DFT results

Within MACE-MPA-0 (machine-learned potential), Sr$_2$HfTiO$_6$ [I4/m] is found to have a lowest optical phonon at the zone centre (negative if imaginary) of -39.69 cm⁻¹.

Within PBE, ScY [R-3m] is found to have a volume of 28.3 Å³/atom.

Ni$_4$FeRu$_3$ [R$\bar{3}$m] (pressurized to 5 GPa) was studied in PBEsol, where its density of states within about 0.2 eV of the Fermi level equals 1.444 states/eV per atom, its spin polarisation near the Fermi level equals -14.18 % and its largest spin moment on one atom equals 2.482 μB.

Within PBE+D3(BJ), TiHfS$_3$Se [P3m1] (remark: doubtful) is found to have a density of states within about 0.2 eV of the Fermi level of 0.090 states/eV per atom.

Within MS2, Mn$_2$Al$_2$PbSn [P4mm] is found to have a density of states within about 0.2 eV of the Fermi level of 0.317 states/eV per atom, a spin polarisation near the Fermi level of -54.13 % and a largest spin moment on one atom of 1.854 μB.

VFe$_3$N [P4/mmm] (biaxial ε$_∥$ = -1%, (110) plane) was studied in MACE-MPA-0 (machine-learned potential), where its energy relative to the unstrained cell equals 2.914 meV/atom and its mean in-plane stress, positive in tension equals -4.354 GPa.

Within LDA, Pt$_7$NiGe$_2$Si$_6$ [Pm] (under uniaxial strain of +0.8% in the [100] direction) is found to have a longest distance from Ni to its first shell of neighbours of 2.861 Å and a mean transverse strain of -0.267 %.

Within GFN1-xTB (tight binding), GaAl$_6$As$_6$Sb [R3m] (biaxial ε$_∥$ = -0.5%, (0001) plane) is found to have a volume of 22.4 Å³/atom.

NaAuBr3 [C2/m] (+2.25% shear strain between [001] and [010]) was studied in PBE, where its energy relative to the unstrained cell equals 0.203 meV/atom and its shear stress equals 0.101 GPa.

Within r2SCAN+D3(BJ), AlB$_5$As$_6$ [Amm2] (pressurized to 2 GPa) (remark: doubtful) is found to have a density of states within about 0.4 eV of the Fermi level of 0.075 states/eV per atom.

Within PBE, InGa3N2As2 [Pm] (at 4 GPa) is found to have a volume of 17.7 Å³/atom.

Within PBEsol, orthorhombic tridymite (silicon(IV) oxide) [C222$_1$] is found to have a volume of 15.3 Å³/atom. Measurements on it find a volume of 15.08 Å³/atom (diffraction).

Within HSE06, SnO2 [P42/mnm] (on the lattice of TiO2) is found to have a theoretical band gap of 5.26 eV. As measured, unstrained SnO2 (phase not stated) has a band gap of 3.6 eV (macroscopic bulk).

Ag$_2$PdSn [Pm] (biaxial ε$_∥$ = +2%, (001) plane) was studied in PBEsol, where its density of states within about 0.2 eV of the Fermi level equals 0.400 states/eV per atom.

RuCo$_5$ [C2/m] (biaxial ε$_∥$ = -3%, (100) plane) was studied in LDA (VWN), where its density of states within about 0.2 eV of the Fermi level equals 1.590 states/eV per atom, its spin polarisation near the Fermi level equals -10.11 % and its largest spin moment on one atom equals 1.302 μB.

Y3ScHg4 [Im-3m] was studied in PBE, where its energy of formation equals -0.49 eV/atom.

Within rigid-ion Morse (force field), MgZn2O3 [P3m1] (P3m1 order with 33% unlike pairs) is found to have a volume of 11.8 Å³/atom.

wurtzite cadmium monosulfide [P6$_3$mc] (+4.5% shear, axes [11$\bar{2}$0] and [0001]) was studied in PBE, where its lowest optical phonon at the zone centre (negative if imaginary) equals 43.72 cm⁻¹.

Within PBE, hexagonal-diamond Ge [P63/mmc] is found to have a volume of 24.1 Å³/atom. When Ge (Fd-3m) is measured, the volume is 22.64 Å³/atom (298 K, diffraction).

cubic PbHfO3 [Pm-3m] (at 4 GPa) was studied in PBE, where its volume equals 14.0 Å³/atom. When PbHfO3 (Pbam) at ambient pressure is measured, the volume is 14.10 Å³/atom (100 K, diffraction).

Within r²SCAN, La$_5$Bi$_3$ [P6$_3$/mcm] is found to have a volume of 34.7 Å³/atom.

NaLaHfTiO$_6$ [F$\bar{4}$3m] was studied in r²SCAN, where its volume equals 12.5 Å³/atom.

Within PET-OMat-S (machine-learned potential), La$_2$MnAlO$_6$ [P4/mmm] (pressurized to 5 GPa) is found to have a volume of 11.3 Å³/atom.

Within WC, AuCuO$_2$ [R$\bar{3}$m] is found to have a volume of 14.0 Å³/atom.

Within revPBE, Al$_2$AsSb [P$\bar{4}$m2] is found to have a volume of 27.3 Å³/atom.

LuSiGeNbO$_8$ [I$\bar{4}$m2] (at the lattice parameters of LaSiGeNbO$_8$) was studied in LDA, where its mean distance to the nearest neighbour equals 1.789 Å and its mean distance from the Lu site to its 8 nearest neighbours equals 2.306 Å.

Within PBEsol, BaPbTiO4 [I4mm] is found to have a density of 7.394 g/cm³, a mean distance to the nearest neighbour of 2.153 Å, a lattice constant a of 3.939 Å, a lattice constant c of 13.21 Å and a mean distance from the Pb site to its 9 nearest neighbours of 2.735 Å.

Within PBEsol, TaNbSb$_2$O$_{10}$ [Pm] is found to have a theoretical band gap of 1.28 eV.

Within BLYP, cubic Cs2NaFeF6 [Fm-3m] (remark: without LO-TO splitting) is found to have a top optical phonon of 457 cm-1.

Within RPBE, a freestanding sheet of CoTiO$_2$Br$_2$ is found to have a largest spin moment on one atom of 2.430 μB.

Within PET-OMat-S (machine-learned potential), InB$_3$N$_2$As$_2$ [R3m] is found to have a lowest optical phonon at the zone centre (negative if imaginary) of -197.1 cm⁻¹.

CaZn$_2$P$_2$ [P$\bar{3}$m1] ((10$\bar{1}$0) plane strained biaxially by +3%, remaining dimensions unchanged) was studied in PBEsol (remark: without LO-TO splitting), where its top optical phonon equals 280 cm-1.